Computed values

formula  symmetry  case  theory  remark  result  measured
Au3 H6 Li2  C2/m  -  DFT (PBE)  -  ΔE$_{f}$ 0.03 eV per atom  -
Cd1 Li2 Se4 Si1  I-4  -1.2% (001) biaxial strain  DFT (PBEsol)  -  CBM effective mass 0.25 m₀  -
Al3 Ir1 Ni1 Ru1  P3m1  -  DFT (PBEsol)  -  electronic density of states near the Fermi level (within about 0.2 eV) 0.406 states/eV per atom; direction-averaged ω$_{p}$ 4.655 eV; bare in-plane plasma frequency ω$_{p}$,ab 4.649 eV; c-axis unscreened plasma energy 4.666 eV; directionally averaged resistivity–mean free path product 13.27 10⁻¹⁶ Ω m²; in-plane ρ$_{0}$ × λ (⊥ c) 12.97 10⁻¹⁶ Ω m²  -
Mo2 S3 Te5 W2  Pm  uniaxial strain ε = +0.75% along [100]  r²SCAN+D3(BJ)  -  a 5.878 Å; lattice parameter b 3.384 Å; unit-cell edge length c 13.95 Å; crystallographic density D$_{x}$ 7.745 g/cm³; avg. NN distance r$_{NN}$ 2.538 Å; minimum first-shell distance around W 2.394 Å  -
Ag2 Cu1 Sn1  Pmm2  -  PET-MAD-S 1.6 (machine-learned potential)  -  lowest zone-centre optic mode frequency (negative when imaginary) 55.69 1/cm  -
Fe1 In1 La2 Ni1  Pbam  -  DFT (PBE)  -  maximum atom-resolved spin moment 1.940 μ_B  -
ordered Ti$_{0.5}$Zr$_{0.5}$Se$_{2}$  Imma  -  DFT (PBEsol)  -  mean atomic volume 23.0 Å³ per atom  Ti0.5Zr0.5Se2 (P2/m): volume = 23.13 Å³/atom (diffraction)
SrBaTi2O6  Amm2  -  vdW-DF-cx  -  CBM effective mass 0.61 m₀  -
ScIn2AlO6  R3  +3% uniaxial strain along [1-100], other dimensions held  DFT (PBEsol)  doubtful: the differences between the cells may be largely numerical noise or rounding  directionally averaged hole effective mass (harmonic mean) 2.865 m₀  -
Cu1 K1 Mo1 N2  P-4m2  -  optB88-vdW  doubtful  electronic density of states near the Fermi level (within about 0.2 eV) 0.574 states/eV per atom  -
V2CN  P-3m1  spins alternating (10-10) planes  DFT (PBE)  -  net magnetization 0.00 μ_B/atom  -
Ge2 La2 Mg1  P4/mbm  uniaxial strain ε = -3% along [110]  DFT (PBEsol)  -  mean atomic volume 24.7 Å³ per atom  -
Al2 Si2 Sr1  P-3m1  -  RPBE  -  mean atomic volume 23.2 Å³ per atom  -
Co2 Ni4 Pd1  R-3m  +2.4% (0001) biaxial strain  DFT (PBE)  doubtful  net magnetization 0.92 μ_B/atom  -
nickel monoaluminide (NiAl)  P-3m1  -  rev-vdW-DF2  -  electronic density of states near the Fermi level (within about 0.2 eV) 0.695 states/eV per atom; ⟨v$_{F}$⟩ 3.765 10⁵ m/s  -
O4 Ta1 W1  Pmn2$_{1}$  -  r2SCAN meta-GGA  -  electronic density of states near the Fermi level (within about 0.4 eV) 0.336 states/eV per atom  -
rock-salt TiN  Fm-3m  +0.8% uniaxial strain along [111]  MEAM (force field)  -  E$_{strained}$ − E$_{unstrained}$ 0.735 meV atom⁻¹; longitudinal stress in uniaxial tension (+) or compression (−) 3.108 GPa  -
hafnium silicate (HfSiO$_{4}$)  Cmmm  -  GW (G0W0 from LDA)  -  calculated band gap E$_{g}$ 4.03 eV  HfSiO4 (amorphous): band gap = 6.0 eV
Li2AgAl3O6  C2/m  -  PBE0@PBE  -  calculated band gap E$_{g}$ 4.86 eV  -
ordered MgSe$_{0.5}$Te$_{0.5}$  Pmn2$_{1}$  -  PBEsol+D3  without LO-TO splitting  ω$_{max}$(Γ) 310 1/cm  -
CdZnO2  Pmc21  Pm order with 67% unlike pairs  DFT (PBE)  doubtful: so small a gap may close between the k-points  calculated band gap E$_{g}$ 0.09 eV  -
SiGe  P3m1  +2% biaxial strain in the (10-10) plane  GFN1-xTB (tight binding)  -  mean atomic volume 23.7 Å³ per atom  -
calcium hydride chloride (CaHCl)  P4/nmm  at the lattice parameters of SrHCl  DFT (PBE)  -  avg. NN distance r$_{NN}$ 2.662 Å; average Ca-site bond length (4 nearest neighbors) 2.436 Å  -
Ti4AlC2Sn  P-6m2  -  PET-MAD-S 1.6 (machine-learned potential)  -  ΔE$_{f}$ -0.83 eV per atom  -